1. Co4NbTi (space group F-43m), +2.4% biaxial strain in the (111) plane: LDA density of electronic states g(E) within roughly 0.2 eV on either side of the Fermi level 1.612 states/eV per atom, max. atomic spin moment ms 0.001 μ_B
2. fcc Pt: LDA density of electronic states g(E) within roughly 0.2 eV on either side of the Fermi level 1.720 states/eV per atom, average vF 4.474 10⁵ m/s, Hill-averaged shear modulus GH 72.87 GPa, VRH-averaged elastic modulus E 202.3 GPa, single-crystal elastic constant C11 373.8 GPa, single-crystal elastic constant C12 265.4 GPa [experimental value: shear modulus 64 GPa (approximate, depends on sample preparation), Young's modulus 170 GPa (fcc, 293 K), C11 347 GPa (cubic, single crystal, 298 K), C12 251 GPa (fcc)]
3. CoGe (space group P-3m1): rVV10 density of electronic states g(E) within roughly 0.2 eV on either side of the Fermi level 0.847 states/eV per atom, near-EF spin polarization -45.72 %, max. atomic spin moment ms 1.785 μ_B
4. TiS2 (space group P-3m1), +1.5% biaxial strain in the (0001) plane: LDA (remark: doubtful) density of electronic states g(E) within roughly 0.2 eV on either side of the Fermi level 0.195 states/eV per atom
5. hcp Ag (space group P63/mmc), started as hcp: SCAN density of electronic states g(E) within roughly 0.2 eV on either side of the Fermi level 0.277 states/eV per atom, relative energy vs. the P63/mmc polymorph 1.69 meV per atom
6. Ga2NP (space group P4/mmm): r2SCAN density of electronic states g(E) within roughly 0.2 eV on either side of the Fermi level 0.364 states/eV per atom, average vF 5.714 10⁵ m/s
7. AgAl5 (space group P2/m): PBE (remark: doubtful: the k-mesh, or the interpolation on it, may be too coarse) density of electronic states g(E) within roughly 0.2 eV on either side of the Fermi level 0.381 states/eV per atom
8. NiPt (space group R-3m), on the lattice of PtCu: PBE density of electronic states g(E) within roughly 0.2 eV on either side of the Fermi level 1.529 states/eV per atom, average vF 3.156 10⁵ m/s, near-EF spin polarization -69.06 %, max. atomic spin moment ms 0.817 μ_B [experimental value: unstrained Ni0.5Pt0.5 (alloy, Fm-3m): ordered moment 0.28 μB (for Ni, magnetic diffuse neutron scattering)]
9. CrTe2, 2D sheet: LDA density of electronic states g(E) within roughly 0.2 eV on either side of the Fermi level 0.750 states/eV per atom, near-EF spin polarization 73.57 %, max. atomic spin moment ms 2.491 μ_B
10. CoRhRuTa (space group Pmmm), at 7.5 GPa: r2SCAN+rVV10 density of electronic states g(E) within roughly 0.2 eV on either side of the Fermi level 0.797 states/eV per atom, average vF 4.135 10⁵ m/s
11. WZrS2Se2, 2D sheet: optB88-vdW (remark: doubtful) density of electronic states g(E) within roughly 0.2 eV on either side of the Fermi level 0.546 states/eV per atom
12. CsCl-type AgMg, -1.5% biaxial strain in the (001) plane: PBE density of electronic states g(E) within roughly 0.2 eV on either side of the Fermi level 0.282 states/eV per atom, average vF 12.62 10⁵ m/s, elastic strain energy 2.540 meV per atom, ⟨σ∥⟩ (tension positive) -1.289 GPa
13. AlZnEuP2 (space group P2_1/m): PBE (remark: doubtful) density of electronic states g(E) within roughly 0.2 eV on either side of the Fermi level 0.313 states/eV per atom, near-EF spin polarization 18.34 %
14. TlCu2Te2 (space group I4/mmm), -0.5% biaxial strain in the (001) plane: LDA density of electronic states g(E) within roughly 0.2 eV on either side of the Fermi level 0.343 states/eV per atom
15. MgCu2-type Al2Ca: LDA density of electronic states g(E) within roughly 0.2 eV on either side of the Fermi level 0.482 states/eV per atom
16. SbGa2P2As (space group Imm2), -2% biaxial strain in the (100) plane: PBE density of electronic states g(E) within roughly 0.2 eV on either side of the Fermi level 0.171 states/eV per atom, elastic strain energy 7.785 meV per atom, ⟨σ∥⟩ (tension positive) -2.598 GPa